formula, symmetry, system, functional, remark, calculated band gap [eV], experiment
8H-SiC, -, (10-10) in-plane biaxial strain of +1.5%, HSE06@PBE, -, 2.5, "unstrained SiC (8H, P63mc): band gap = 2.86 eV (indirect, exciton gap)"
In2Ag2SbF, "P4mm, #99", pressurized to 10 GPa, r²SCAN, -, 0.0, -
Pb3SSeTe, P3m1, -, GGA-PBE, -, 0.4, -
ordered PdIrGe0.5Si0.5, "P-6m2, #187", -, GGA-PBEsol, -, 0.0, -
HfWO5, I4mm, -, r²SCAN, -, 1.9, -
Sn2CSi5, Cmm2, "-2.25% uniaxial strain along [010], other dimensions held", PBE0, "doubtful: the k-points may have missed a band edge, or a crossing of bands", 0.4, -
PbHfO3 (lead hafnium oxide), "Amm2, #38", constrained to the PbTiO3 lattice, HSE, -, 3.6, "unstrained PbHfO3 (perovskite, Pbam): band gap = 3.4 eV (optical measurement)"
YNaGe2O6, "P4/mmm, #123", pressurized to 4 GPa, HSE06@PBE, -, 3.1, -
ordered MoS1.5Se0.5, "P3m1, #156", -1.5% axial strain in the [1-100] direction, GW (G₀W₀@LDA), doubtful, 1.4, "MoS1.5Se0.5 (alloy, P63/mmc): optical gap = 1.79 eV (1 layer, photoluminescence)"
ordered LuGa0.5Al0.5O3, "Cm, #8", -, HSE06@PBE, -, 5.5, -
AlF3 (aluminum fluoride), "R-3c, #167", constrained to the FeF3 lattice, GGA-PBEsol, "doubtful: a control may not isolate what it is meant to, or may not be quite as described", 6.7, AlF3 (amorphous): band gap = 11.0 eV (film)
Pb4SnSe5 (lead tin selenide), "I4/mmm, #139", "+2.4% biaxial strain in (001), no Poisson relaxation", HSE, -, 0.5, -
ZrCoP (zirconium cobalt phosphide), "F-43m, #216", -, GGA-PBE, -, 1.3, -
ScInGa2O6, P-3m1, +4.5% shear strain between [0001] and [1-100], r²SCAN, -, 2.4, -
NiO8I2, -, 2D slab, HSEsol, -, 2.9, -
MoSeTe, P-6m2, -, GW (G₀W₀@PBE), -, 0.9, -
cubic perovskite TiPbO3, -, -, HSE, -, 2.7, -
Cs-Bi compound Cs3Bi, "Fm-3m, #225", pressurized to 2 GPa, r²SCAN, -, 1.2, Cs3Bi (phase not stated) at ambient pressure: band gap = 0.55 eV
Ti-Co-Ni compound Ti4Co5Ni, "P4/mmm, #123", (110) in-plane biaxial strain of +1%, AM05, -, 0.0, -
Na2PbSnO4 (sodium lead tin oxide), "P-6m2, #187", pressurized to 10 GPa, revTPSS, -, 0.0, -
ilmenite NaBiO3, R-3, at 3 GPa, SCAN, -, 1.5, NaBiO3 (R-3) at ambient pressure: band gap = 2.6 eV
Cd-Ag-In compound Cd2Ag3In3, "P-6m2, #187", -, TPSS, -, 0.0, -
cubic ZrBaO3, -, constrained to the SrZrO3 lattice, GLLB-SC, -, 6.3, "unstrained ZrBaO3 (perovskite, Pm-3m): band gap = 5.0 eV (powder, optical spectroscopy)"
B32 GaLi, -, constrained to the LiAl lattice, WC, -, 0.0, -